DFT results

When GaInPSb in Pmm2, No. 25 is calculated with PET-MAD-S 1.6 (machine-learned potential), the enthalpy of formation is -0.26 eV per atom.
When CaSc2Si2O8 in P-3c1 is calculated with DFT-PBE, the theoretical Eg (direct) is 4.802 eV.
When Sn₃MnNaO₈ in Cm, No. 8 is calculated with PBE+U, the highest spin moment of any atom is 3.880 μB.
Experimentally, GaP (cubic, F-43m) at ambient pressure has a band gap of 2.26 eV (300 K). When zincblende gallium monophosphide in F4̄3m, No. 216 (at 3 GPa) is calculated with DFT (LDA), the theoretical band gap is 1.33 eV.
When Li3Cr3VO8 in C2/m is calculated with PBE+U, the lattice parameter along the a axis is 10.21 Å, the lattice parameter b is 5.978 Å, the lattice constant c is 5.961 Å and the lattice parameter β (conventional cell) is 125.7 deg.
We ran WC on TaCrN₂ in P4/mmm, No. 123 (no spin) (remark: doubtful: it includes the strain energy of another functional's geometry) and found that its energy difference ΔE relative to the ferromagnetically initialised solution is 397.5 meV per Cr atom.
When CuNaF₂ in P4/mmm, No. 123 is calculated with DFT-PBE, the bulk modulus is 62 GPa.
When cubic antiperovskite Ba₃NAs (+0.5% uniaxial strain along [111]) is calculated with PET-OMat-S (machine-learned potential), the energy difference ΔE with respect to the unstrained lattice is 0.154 meV atom⁻¹ and the uniaxial stress (tension positive) is 0.296 GPa.
When SnZrBa₂O₆ in P4/mmm, No. 123 is calculated with DFT-r2SCAN, the electron effective mass m* is 0.33 m0.
We ran MACE-MPA-0 (machine-learned potential) on GaAlO3 in Cm (-0.75% biaxial strain in the (100) plane) and found that its volume is 10.2 Å^3/atom.
When zircon-type ScPO4 in I41/amd (+0.75% uniaxial strain along [110]) is calculated with DFT-PBE (remark: doubtful), the direction-averaged hole mass mh (harmonic mean) is 2.506 m0.
When PbMg₃O₄ in I4mm, No. 107 is calculated with DFT (LDA), the direction-averaged hole mass mh (harmonic mean) is 1.373 m0.
We ran DFT-PBEsol on alpha-ditin pyrophosphate (+3% biaxial strain in the (001) plane, other dimensions held) and found that its energy difference ΔE with respect to the unstrained lattice is 5.251 meV atom⁻¹ and its half-trace of the in-plane stress tensor (compression negative) is 2.075 GPa.
When a free-standing 2D crystal of As₆SSe₄Te₄ is calculated with DFT (LDA), the electron effective mass m* is 0.10 m0.
We ran DFT (LDA) on Zr₂GeSiO₈ in I4̄, No. 82 and found that its volume is 9.9 Å^3/atom.
We ran MACE-MPA-0 (machine-learned potential) on MoTiZnO₆ in Cm, No. 8 and found that its polycrystalline shear modulus in the Voigt-Reuss-Hill approximation is 32.91 GPa, its polycrystalline Young's modulus (Hill) is 87.63 GPa, its ν_VRH is 0.331, its polycrystalline longitudinal sound velocity is 5.353 km s⁻¹, its polycrystalline transverse sound velocity is 2.689 km s⁻¹ and its θD^el is 388.2 K.
When Mg2SnGeO6 in R3 (-0.5% biaxial strain in the (0001) plane) is calculated with rigid-ion Morse (force field), the volume is 10.6 Å^3/atom.
When BiSr₄Sb in Fmm2, No. 42 is calculated with MACE-MPA-0 (machine-learned potential), the volume is 38.7 Å^3/atom.
Experiment gives unstrained GaN (wurtzite, P63mc) a band gap of 3.4 eV (at Γ). We ran PBE0@PBE on wurtzite gallium mononitride (+2.4% biaxial strain in the (11-20) plane) and found that its theoretical band gap is 3.38 eV.
We ran DFT (LDA) on FeTaS4 in Cmmm (+1% biaxial strain in the (001) plane) and found that its near-Fermi-level density of states (DOS, window half-width ≈ 0.4 eV) is 0.698 states/eV per atom and its highest spin moment of any atom is 1.287 μB.
We ran DFT-PBEsol on a free-standing 2D crystal of zirconium disulphide (+2% uniaxial strain along a shortest lattice vector) and found that its theoretical Eg (direct) is 1.506 eV.
When ScY₃P₄ in Pm3̄m, No. 221 is calculated with PET-MAD-S 1.6 (machine-learned potential), the min. optical phonon freq. at Γ (imag. as negative) is 96.01 cm^-1.
When diamond cubic elemental tin is calculated with DFT (LDA), the near-Fermi-level density of states (DOS, window half-width ≈ 0.2 eV) is 0.107 states/eV per atom.
When Mo₂WN₃ in P6̄m2, No. 187 (-2% uniaxial strain along [0001]) is calculated with DFT-PBEsol, the volume is 9.7 Å^3/atom.
When Hf3TiN4 in Cmmm is calculated with DFT-r2SCAN, the lattice parameter along the a axis is 6.292 Å, the lattice parameter b is 8.916 Å, the lattice constant c is 3.159 Å, the crystal density is 11.98 g cm⁻³, the ⟨dNN⟩ is 2.225 Å and the minimum distance from Hf to its nearest neighbors is 2.229 Å.
We ran MACE-MPA-0 (machine-learned potential) on SrSn2As2 in R-3m (+0.8% biaxial strain in the (0001) plane) and found that its min. optical phonon freq. at Γ (imag. as negative) is 55.06 cm^-1.
When AlBP₂ in R3m, No. 160 is calculated with DFT-r2SCAN (remark: without LO-TO splitting), the maximum zone-center phonon frequency (no LO-TO splitting) is 712 cm^-1.
When SnGe in Pmma, No. 51 (+2.25% shear strain between [100] and [010]) is calculated with DFT-r2SCAN, the energy difference ΔE with respect to the unstrained lattice is 1.138 meV atom⁻¹ and the τ_shear is 0.557 GPa.
We ran HSE06@PBE on Al₄YBN₆ in P3m1, No. 156 and found that its theoretical band gap is 3.20 eV.
We ran PET-OMAD-S (machine-learned potential) on HfCSi4N8 in Pm and found that its volume is 10.7 Å^3/atom.
Measurements on PtSi (Pnma) find a volume of 14.95 Å³/atom (diffraction). When platinum monosilicide in F4̄3m, No. 216 is calculated with DFT-r2SCAN, the volume is 19.6 Å^3/atom.
We ran PBE+U on VZnCoO₄ in P4₁22, No. 91 and found that its highest spin moment of any atom is 2.710 μB.